Calculated properties

compound; symmetry; system; functional; remark; result; lab value
ScAl2InN4; Cmmm; -; DFT (PBE); doubtful; hole conductivity effective mass (directional harmonic mean) 0.514 mₑ; -
BAs; P3m1; sheet, 4 layers; rev-vdW-DF2; -; effective mass of electrons 0.29 mₑ; -
β-tin nitride; -; -; DFT (PBEsol); -; average volume per atom 16.6 A^3/atom; -
Cd₃HgZn₂S₆; Cm; point defect In_Cd (site 2 of 3), site fraction 1/9; r2SCAN meta-GGA; -; substitution energy E_sub 0.91 eV; -
Pb₃ZrTiSnO₉; Pm; -; MACE-MPA-0 (machine-learned potential); -; average volume per atom 14.5 A^3/atom; -
Sn₂SSe; Pmn2₁; (100)-oriented surface, 8.2 Å thick layer; r2SCAN meta-GGA; doubtful: it includes the strain energy of another functional's geometry; surface energy σ 0.37 J m-2; -
krutaite (copper diselenide); -; (001)-oriented surface, 9.1 Å thick layer; r2SCAN meta-GGA; doubtful: it includes the strain energy of another functional's geometry; surface energy σ 0.19 J m-2; -
InScAlN₃; Cm; -; DFT (PBE); -; "D_calc 4.659 g/cm³; average nearest-neighbour interatomic distance 2.000 angstrom; unit-cell edge length a 12.41 angstrom; b lattice parameter 3.393 angstrom; lattice parameter c 7.945 angstrom; cell angle beta (conventional cell) 102.9 deg"; -
aluminum nitride; -; slab model of the (110) surface, thickness ≈ 11 Å, B substituted for the outermost Al; r2SCAN meta-GGA; -; IP 6.71 eV; -
MgZn2O3; P31m; neutral O vacancy (next to 4 Zn), 36-atom cell; DFT (PBE); -; "theoretical widest gap in the density of states around E_F 2.110 eV; theoretical HOMO-LUMO energy gap ΔE_HL 2.110 eV"; MgZn2O3 (alloy, P63mc): band gap 3.99 eV (film, optical transmission)
1T-platinum ditelluride; -; point defect Br_Te, site fraction 1/18; DFT (PBEsol); -; "unit-cell edge length a 4.036 angstrom; lattice parameter c 5.172 angstrom; avg. dopant–NN distance (3 neighbors) 2.798 angstrom; change in cell volume per atom 0.143 %"; -
InGa₂P₂As; Imm2; (100)-oriented surface, 8.1 Å thick layer; PBE+D4; doubtful: it includes the strain energy of another functional's geometry; surface energy σ 0.83 J m-2; -
RhCo; R-3m; (11-20)-oriented surface, 6.5 Å thick layer; DFT (PBE); -; total magnetic moment per atom 1.30 Bohr magnetons per atom; -
BaSrBiCl; P4/mmm; (110) surface, 9.9 Å film; DFT (PBEsol); -; theoretical E_g 0.34 eV; -
Hf₄CN₂; I-4m2; (100)-oriented surface, 11.3 Å thick layer; DFT (PBEsol); -; density of states within about 0.2 eV of the Fermi energy 0.492 states/eV per atom; -
TaNO; C2/m; (110) surface, 7.4 Å film; DFT-LDA; doubtful: it includes the strain energy of another functional's geometry; surface energy σ 1.14 J m-2; -